crystal & space group & case & method & remark & result & experimental value \\
\hline
rock-salt strontium sulphide & - & - & r2SCAN+D4 & - & static dielectric constant κ 10.3 & static permittivity 9.4 \\
manganese zinc arsenide (Mn$_2$ZnAs$_2$) & P$\bar{3}$m1, No. 164 & using the r²SCAN-relaxed structure & CAM-B3LYP & - & calculated bandgap 3.50 eV & - \\
alpha-manganese(II) orthosilicate & - & - & rVV10 & - & calculated minimum direct band gap 1.31 eV & - \\
AlB2-type manganese diboride & - & - & optB88-vdW & - & formation energy per atom -0.28 eV atom⁻¹ & formation enthalpy -63.3 kJ/mol (298 K, solution calorimetry) \\
Ba2CoWO6 & Fm-3m, cubic & - & r2SCAN+D4 & - & atomic volume 13.2 Å³ per atom & volume 13.30 Å³/atom (diffraction) \\
antifluorite rubidium sulphide & - & - & PBEsol & - & lattice parameter a 7.673 Å & a = 7.65 Å (antifluorite) \\
cesium samarium cadmium selenide (CsSmCdSe$_3$) & Cmcm, No. 63 & - & rVV10 & 4f levels left out & calculated minimum direct band gap 1.77 eV & band gap 2.45 eV (single crystal, (001) face) \\
U3Si & I4/mcm & - & r2SCAN & - & binding energy per atom relative to free atoms 5.59 eV atom⁻¹ & - \\
A15 Mo3Al & Pm-3n & - & OFR2 & - & formation energy per atom -0.24 eV atom⁻¹ & - \\
Ta2NiS5 & Cmcm & - & rev-vdW-DF2 & - & atomic volume 19.5 Å³ per atom & - \\
lead tantalum selenide (PbTaSe$_2$) & P$\bar{6}$m2, No. 187 & - & vdW-DF2 & - & magnetic moment per atom 0.00 Bohr magnetons per atom & - \\
potassium sodium tin selenide (K$_3$NaSn$_3$Se$_8$) & P4/nbm, No. 125 & structure relaxed with r2SCAN+rVV10 & HSE06 with spin-orbit coupling & - & calculated bandgap 2.29 eV & K3NaSn3Se8 (tetragonal): band gap 2.2 eV \\
c-boron monophosphide & - & - & r2SCAN & - & binding energy per atom relative to free atoms 5.26 eV atom⁻¹ & cohesive energy 5.04 eV per atom (heats of formation) \\
cesium terbium cadmium selenide (CsTbCdSe$_3$) & Cmcm, No. 63 & - & PBE & - & atomic volume 33.0 Å³ per atom & volume 31.23 Å³/atom (153 K, diffraction) \\
Na$_2$MgC$_2$O$_6$ & R$\bar{3}$, No. 148 & - & r2SCAN & - & C33 108 GPa; C44 25.3 GPa; C66 68.4 GPa & - \\
diamond cubic Si & Fd-3m & - & RPBE & - & B$_0$ 85 GPa & bulk modulus 98 GPa (diamond) \\